First-principles data

When Fe₃Co₈Pd (P2/m) is calculated with PET-OMat-S (machine-learned potential) (remark: without LO-TO splitting), the ω_max(Γ) is 274 cm⁻¹.
When GeSiC2 (P3m1) is calculated with PBEsol (remark: without LO-TO splitting), the ω_max(Γ) is 798 cm⁻¹.
We ran SevenNet-l3i5+D3(BJ) (machine-learned potential) on LiNbO3-type LiTaO₃ (+1.2% (0001) biaxial strain) (remark: without LO-TO splitting) and found that its ω_max(Γ) is 902 cm⁻¹.
We ran GFN1-xTB (tight binding) on ordered In₀.₅Ga₀.₅N (P3m1) (-0.5% axial strain in the [112̄0] direction) (remark: without LO-TO splitting) and found that its ω_max(Γ) is 466 cm⁻¹.
We ran PET-MAD-S 1.6 (machine-learned potential) on NaCsGeF₆ (F4̄3m) (remark: without LO-TO splitting) and found that its ω_max(Γ) is 582 cm⁻¹.
When YSc₂N₃ (P3̄m1) is calculated with PBE (remark: without LO-TO splitting), the ω_max(Γ) is 602 cm⁻¹.
We ran PET-OMAD-S (machine-learned potential) on anti-NiAs-type NbN (-2% (101̄0) biaxial strain) (remark: without LO-TO splitting) and found that its ω_max(Γ) is 686 cm⁻¹.
We ran CHGNet 0.3.0 (machine-learned potential) on BaSrMgO3 (Imm2) (remark: without LO-TO splitting) and found that its ω_max(Γ) is 529 cm⁻¹.
We ran MACE-MPA-0 (machine-learned potential) on Ga5PAs2Sb2 (Cm) (remark: without LO-TO splitting) and found that its ω_max(Γ) is 331 cm⁻¹.
We ran PBE+D3 on CuAu-ordered GaAlAs2 (P-4m2) (remark: without LO-TO splitting) and found that its ω_max(Γ) is 365 cm⁻¹.
We ran LDA on RuAl2 (I4/mmm) (at 10 GPa) (remark: without LO-TO splitting) and found that its ω_max(Γ) is 483 cm⁻¹.
We ran PBE on a two-dimensional structure of MoSSe (remark: without LO-TO splitting) and found that its ω_max(Γ) is 427 cm⁻¹.
We ran MACE-MPA-0 (machine-learned potential) on DyTlSeTe (R3m) (remark: without LO-TO splitting) and found that its ω_max(Γ) is 141 cm⁻¹.
When wurtzite Si₀.₅Ge₀.₅ (P6₃mc) is calculated with GFN1-xTB (tight binding) (remark: without LO-TO splitting), the ω_max(Γ) is 333 cm⁻¹. In the lab, Si0.5Ge0.5 (diamond-type random alloy, Fd-3m) shows a highest zone-centre phonon of 490 cm⁻¹ (film, 300 K, Raman scattering).
We ran GFN1-xTB (tight binding) on CuPt-ordered GaP₀.₅As₀.₅ (R3m) (-1% (0001) biaxial strain) (remark: without LO-TO splitting) and found that its ω_max(Γ) is 305 cm⁻¹.
We ran PBE on ordered Sc₀.₅Al₀.₅N (P4/mmm) (-1% (110) biaxial strain) (remark: without LO-TO splitting) and found that its ω_max(Γ) is 638 cm⁻¹.